Computed values

| compound | space group | case | theory | result | expt. |
|---|---|---|---|---|---|
| monoclinic Sr5GdMg6O12 | P21/m | - | r2SCAN | largest site-resolved magnetic moment 7.02 μ_B; saturation magnetization 0.00 T; energetic preference for ferromagnetism over the lowest-lying alternative ordering -12 meV per magnetic atom | - |
| tetragonal Ca3CdO4 | I4/mmm | - | HSE06 with spin-orbit coupling where it matters, at 300 K | density of states effective mass for electrons mde with the HSE06 hybrid functional 0.35 m_e | - |
| trigonal KNb12C8Se8 | P3m1 | - | r2SCAN | formation energy per atom -0.83 eV per atom | - |
| orthorhombic TaW | Cmmm | - | r2SCAN+rVV10 | computed electronic band gap 0.00 eV | - |
| rhombohedral hafnium dichloride (HfCl2) | R3m | - | r2SCAN+rVV10 | interlayer sliding barrier 1.06 meV/Å^2 | - |
| orthorhombic LuYAl2O6 | Ibca | - | HSE06 | computed electronic band gap 6.19 eV | - |
| BaSnN2 | Cmce | - | HSE06 | computed direct band gap 1.95 eV; computed band gap in the presence of spin-orbit coupling 1.95 eV | - |
| trigonal Sc18Hf4Zn41 | P3 | - | r2SCAN | E_compound − E_competing phases 23 meV per atom; DOS(EF) 0.54 per eV per atom | - |
| tetragonal Ir4GaAl3 | P4/mmm | - | r2SCAN | cell volume per atom 13.5 Å^3/atom | - |
| Sr3PtTi2O9 | C2/m | - | r2SCAN | formation energy per atom -2.88 eV per atom | - |
| hexagonal CoZn3 | P63/mmc | - | r2SCAN+rVV10 | net spin moment 0.00 μB/atom | - |
| triclinic CuMg23Cd7GaO32 | P1 | - | r2SCANh | formation energy per atom -2.40 eV per atom | - |
| orthorhombic CsPd2Rh2O8 | Cmcm | - | r2SCAN | cell volume per atom 17.6 Å^3/atom | - |
| monoclinic V3Ni10Ga | C2/m | (001) facet | r2SCAN | work function 4.91 eV | - |
| cubic zirconium monophosphide (ZrP) | Fm-3m | - | r2SCAN+rVV10 | net spin moment 0.00 μB/atom | - |
| NaO | R-3m | - | r2SCAN | cell volume per atom 12.8 Å^3/atom | NaO (P-62m): volume = 12.48 Å³/atom (diffraction) |